compound	symmetry	system	theory	result	experimental value
Au2Ti	I4/mmm	Pb_Ti, 1 in every 9 substituted	r²SCAN	unit-cell edge length a 3.477 angstrom; c-axis lattice parameter 8.621 angstrom; average of the 10 shortest interatomic distances from the doping site 2.909 angstrom; ΔV/V (per-atom volumes) 2.959 %	-
MgYSc2Zn4	R-3m	La substituting for Y, 14.3% La	r²SCAN	unit-cell edge length a 4.715 angstrom; c-axis lattice parameter 24.25 angstrom; average of the 8 shortest interatomic distances from the doping site 3.134 angstrom; ΔV/V (per-atom volumes) 1.025 %	-
Pt4Au3	R-3m	-	r²SCAN	unit-cell edge length a 2.820 angstrom; c-axis lattice parameter 49.43 angstrom	-
Ag2Al2La	I4/mmm	-	r²SCAN	unit-cell edge length a 4.534 angstrom; c-axis lattice parameter 10.46 angstrom; D_calc 6.308 g/cc; avg. NN distance r_NN 2.769 angstrom; min. internuclear distance 2.565 angstrom	-
Pb5S4Te	Immm	-	r²SCAN	unit-cell edge length a 4.294 angstrom; lattice parameter b 6.130 angstrom; c-axis lattice parameter 21.51 angstrom; D_calc 7.577 g/cc; avg. NN distance r_NN 2.986 angstrom; min. internuclear distance 2.951 angstrom	-
Hf3N5TiZr	R3m	-	r²SCAN	unit-cell edge length a 3.177 angstrom; c-axis lattice parameter 38.79 angstrom	-
TaRh2Zn	I4/mmm	Cu substituting for Rh, 1 in 16	r²SCAN	unit-cell edge length a 4.047 angstrom; c-axis lattice parameter 7.062 angstrom; average of the 12 shortest interatomic distances from the doping site 2.734 angstrom; ΔV/V (per-atom volumes) -0.328 %	-
B4FeO7	Cmcm	Mn_Fe, 1 in every 4 substituted	r²SCAN	unit-cell edge length a 10.84 angstrom; lattice parameter b 6.582 angstrom; c-axis lattice parameter 5.183 angstrom; average of the 5 shortest interatomic distances from the doping site 2.107 angstrom; ΔV/V (per-atom volumes) 0.416 %	-
Ba2SrIn	P4mm	-	r²SCAN	unit-cell edge length a 4.213 angstrom; c-axis lattice parameter 11.21 angstrom	-
CaMgY2	P4mm	Cd_Ca, 1 in every 8 substituted	r²SCAN	unit-cell edge length a 3.616 angstrom; c-axis lattice parameter 9.749 angstrom; average of the 12 shortest interatomic distances from the doping site 3.512 angstrom; ΔV/V (per-atom volumes) -2.382 %	-
skutterudite NdRu4Sb12	-	-	GGA-PBEsol	unit-cell edge length a 9.261 angstrom	a = 9.264 Å (X-ray diffraction)
B2KO6P	P-1	-	HSE	unit-cell edge length a 4.542 angstrom; lattice parameter b 4.542 angstrom; c-axis lattice parameter 6.539 angstrom; D_calc 2.912 g/cc; avg. NN distance r_NN 1.542 angstrom; average distance from P to its 6 nearest neighbors 1.697 angstrom	-
Pb7Pt3	Im-3m	-	r²SCAN	unit-cell edge length a 10.07 angstrom; D_calc 13.25 g/cc; avg. NN distance r_NN 2.931 angstrom; average distance from Pt to its 9 nearest neighbors 3.000 angstrom	-
rock-salt lead telluride	Fm-3m	P_Pb, 1 in every 16 substituted	r²SCAN	unit-cell edge length a 6.538 angstrom; average of the 6 shortest interatomic distances from the doping site 3.171 angstrom; ΔV/V (per-atom volumes) 0.040 %	-
La2WO6	P21/c	-	HSE	unit-cell edge length a 5.637 angstrom; lattice parameter b 6.110 angstrom; c-axis lattice parameter 9.479 angstrom	-
francium astatide	Pm-3m	-	r²SCAN	unit-cell edge length a 4.791 angstrom	-